As measured, unstrained LiVO3 (C2/c) has a band gap of 3.1 eV (powder, 295 K, diffuse reflectance). At the GGA-PBEsol level, monoclinic lithium metavanadate (-3% uniaxial strain parallel to [001]) shows a calculated band gap Eg of 3.07 eV.
At the r²SCAN+rVV10 level, NiCo2Si6 (P-3m1) ((0001) in-plane biaxial strain of -1.5%, no out-of-plane cell relaxation) shows a calculated band gap Eg of 0.00 eV.
At the PW91 level, tin monocarbide (Fm-3m) shows a calculated band gap Eg of 0.00 eV.
At the GGA-PBE level, LiCdSn (P63/mmc) (on the lattice of LiAuSn) shows a calculated band gap Eg of 0.00 eV.
At the LDA level, Al2PBr (R-3m) (at 0.5 GPa) shows a calculated band gap Eg of 0.00 eV.
According to GGA-PBEsol, ordered Hf0.25Zr0.75S2 (P-43m) has a calculated band gap Eg of 0.84 eV.
According to revPBE, ordered ZnSn0.5Ge0.5O3 (R3) has a calculated band gap Eg of 1.39 eV.
At the optB86b-vdW level, SnZnTi4N2 (P-6m2) ((0001) plane strained biaxially by +1%) shows a calculated band gap Eg of 0.00 eV.
In the lab, ZnO (P63mc) shows a band gap of 3.37 eV (wurtzite, bulk). According to GW (G0W0 from PBE), wurtzite zinc monoxide has a calculated band gap Eg of 1.83 eV.
At the SCAN level, Ni3CoGe2Si2 (P4mm) (-1.6% uniaxial strain parallel to [001]) shows a calculated band gap Eg of 0.00 eV.
Measurements on Ti (P63/mmc) find a band gap of 0 eV (a metal, no gap). According to TPSS, Ti (Fm-3m) has a calculated band gap Eg of 0.00 eV.
At the GGA-PBE level, ordered Ba0.5Sr0.5HfO3 (P4/mmm) (+2% uniaxial strain parallel to [010]) shows a calculated band gap Eg of 3.50 eV.
At the GGA-PBE level, LaYO3 (Cm) (+2% biaxial strain in the (001) plane) shows a calculated band gap Eg of 3.38 eV.
At the GGA-PBEsol level, ordered PbTe0.5S0.5 (Cm) shows a calculated band gap Eg of 0.59 eV.
At the WC level, an isolated sheet of gallium monosulfide shows a calculated band gap Eg of 2.25 eV.
According to revPBE+D3(BJ), ordered Sn0.5GeSi1.5N4 (C2) has a calculated band gap Eg of 2.37 eV.
According to optB88-vdW, GaInScN3 (Imm2) ((001) in-plane biaxial strain of +2.4%, no out-of-plane cell relaxation) has a calculated band gap Eg of 0.90 eV.
As measured, CdTe (F-43m) has a band gap of 1.5 eV (zinc blende). According to r²SCAN+D4, zinc-blende cadmium(II) telluride has a calculated band gap Eg of 1.20 eV.
At the HSEsol level, Au3InSe2 (Pmmm) shows a calculated band gap Eg of 0.00 eV.
According to GGA-PBEsol, Ba2MgCl4I2 (I4/mmm) has a calculated band gap Eg of 3.58 eV.
At the GGA-PBEsol level, Hf4Co7Ge6 (Im-3m) (-2.4% biaxial strain in the (110) plane) shows a calculated band gap Eg of 0.00 eV.
At the GGA-PBEsol level, ordered TiW0.5Mo0.5Al6 (P4/mmm) shows a calculated band gap Eg of 0.00 eV.
When unstrained Al3Cu4 (monoclinic) is measured, the band gap is 0 eV (metallic, no gap). According to GGA-PBEsol, Al3Cu4 (C2/m) ((001) plane strained biaxially by -1%) has a calculated band gap Eg of 0.00 eV.
At the optB88-vdW level, SnTiSr2O6 (I4/m) ((001) plane strained biaxially by -2.4%) shows a calculated band gap Eg of 2.83 eV.